Calculated properties

- CuNiTiSi2 (I-4m2): DFT-HSE06 electronic density of states near the Fermi level (within about 0.2 eV) 0.293 states/eV per atom, G_VRH 68.94 GPa, aggregate Young's modulus Y (VRH) 181.9 GPa, C11 210.0 GPa, C12 140.3 GPa, C13 132.8 GPa
- MoTi5 (Cmmm): DFT-HSE06 mean atomic volume 16.9 Å^3/atom
- ZrCuGe (P63/mmc): DFT-r2SCAN ρλ product along [001] 10.24 10⁻¹⁶ Ω m²
- Au4PtBa (Cmmm), at 1 GPa: DFT-HSE06 frequency of the lowest Γ-point optical mode (negative values denote imaginary frequencies) 45.04 cm⁻¹
- SnMg4Se2Te3 (R3m), -2% biaxial strain in the (0001) plane: DFT-r2SCAN (remark: without LO-TO splitting) highest optical phonon frequency at Γ 302 cm⁻¹
- 2H-WS2 (P63/mmc), +1% uniaxial strain along [1-100]: r2SCAN+D3(BJ) unit cell dimension a 3.191 Å, c 12.38 Å, density 7.591 g/cm3, avg. NN distance rNN 2.405 Å, min. S–1NN distance 2.405 Å, longest S–neighbour distance in the first coordination sphere 2.414 Å; vs expt.: unstrained WS2 (P63/mmc): a = 3.158, c = 12.34 Å (single crystal, X-ray diffraction), density = 7.4 g/cm³
- tungsten digermanide (I4/mmm): BLYP calculated VBM–CBM gap 0.00 eV
- MoP (P-6m2), +1% biaxial strain in the (11-20) plane: DFT-r2SCAN mean atomic volume 14.6 Å^3/atom; vs expt.: unstrained MoP (P-6m2): volume = 14.35 Å³/atom (diffraction)
- 15R-zinc sulfide (R3m), +1.6% biaxial strain in the (0001) plane: Stillinger-Weber (force field) E(ε) − E(0) 2.842 meV atom⁻¹, avg. in-plane stress (+ = tension) 1.455 GPa
- ZrHf2SeTe5 (P3m1), at 4 GPa: HISS+SOC electronic density of states near the Fermi level (within about 0.2 eV) 0.159 states/eV per atom
- Al4Se3STe2 (C2): HISS mean atomic volume 26.1 Å^3/atom
- W3V2TaC3 (P3m1): HSEsol electronic density of states near the Fermi level (within about 0.2 eV) 0.315 states/eV per atom
- cadmium hafnate (R-3): DFT-HSE06 calculated VBM–CBM gap 4.57 eV
- tin(IV) fluoride (I-43m): DFT (LDA) mean atomic volume 12.2 Å^3/atom; vs expt.: SnF4 (I4/mmm): volume = 13.01 Å³/atom (diffraction)
- 1T-tin diselenide (P-3m1), +1.5% biaxial strain in the (0001) plane: rev-vdW-DF2 frequency of the lowest Γ-point optical mode (negative values denote imaginary frequencies) 121.9 cm⁻¹, lattice thermal conductivity (κxx + κyy + κzz)/3 at 300 K 3.869 W/(m K), phonon thermal conductivity κph in the plane normal to c at 300 K 5.407 W/(m K), lattice thermal conductivity κL along c at 300 K 0.793 W/(m K), average κL at 300 K (isotopically pure) 3.920 W/(m K); vs expt.: unstrained SnSe2 (P-3m1): thermal conductivity = 0.9 W/(m K) (single crystal, along c, 300 K, laser flash), thermal conductivity = 6.9 W/(m K) (single crystal, in the basal plane, 300 K, laser flash)
- germanium carbide (P-6m2): DFT (LDA) calculated lowest direct band-gap energy E_dir 1.430 eV
- CuZr4Sc (P4/mmm): DFT-PBEsol ρλ product along [001] 29.92 10⁻¹⁶ Ω m²
- Sn4NiCu (R-3m): DFT-r2SCAN unit cell dimension a 4.459 Å, c 22.00 Å, density 7.852 g/cm3, avg. NN distance rNN 2.713 Å
- rhombohedral Bi2Se3 (R-3m), -3% uniaxial strain along [0001]: HSE06+D3(BJ) calculated VBM–CBM gap 0.42 eV; vs expt.: unstrained Bi2Se3 (tetradymite, R-3m): band gap = 0.27 eV (298 K)
- Ag2CdPbTe4 (I-42m): PET-OMat-S (machine-learned potential) formation energy from the elements -0.18 eV/atom
- BN (Fmm2), +3.6% shear strain between [001] and [010]: r2SCAN+rVV10 frequency of the lowest Γ-point optical mode (negative values denote imaginary frequencies) 767.6 cm⁻¹
- InRu2Y3 (P4/mmm), -2% biaxial strain in the (110) plane: DFT-r2SCAN frequency of the lowest Γ-point optical mode (negative values denote imaginary frequencies) 62.68 cm⁻¹
- Mo5Nb3 (Amm2): r2SCAN+SOC formation energy from the elements -0.09 eV/atom
- InTl2Rb3O6 (C2/m): r2SCAN+D3(BJ)-ATM calculated VBM–CBM gap 1.62 eV
- VTa2Nb2 (C2/m): DFT-PBEsol Debye temperature from elastic constants 265.1 K
- Tl2LaRbI6 (R3): DFT-HSE06 (remark: without LO-TO splitting) highest optical phonon frequency at Γ 125 cm⁻¹
- Ag2SbAlS4 (I-4): DFT-HSE06 frequency of the lowest Γ-point optical mode (negative values denote imaginary frequencies) 18.55 cm⁻¹
- In6N3PAs2 (P31m): PET-MAD-S 1.6 (machine-learned potential) frequency of the lowest Γ-point optical mode (negative values denote imaginary frequencies) 64.85 cm⁻¹
- LiVS3 (Cm): DFT-r2SCAN formation energy from the elements -0.96 eV/atom
- Hf3Se2 (I4/mmm): rVV10 mean atomic volume 22.0 Å^3/atom
- NiPtTi2Si2 (Pmn21): DFT-r2SCAN density 8.062 g/cm3, avg. NN distance rNN 2.433 Å, unit cell dimension a 3.719 Å, cell parameter along the b axis 6.244 Å, c 7.197 Å, average of the 12 shortest interatomic distances from the Ni site 2.678 Å
- AlGa3P2As2 (P3m1): DFT-HSE06 calculated lowest direct band-gap energy E_dir 1.866 eV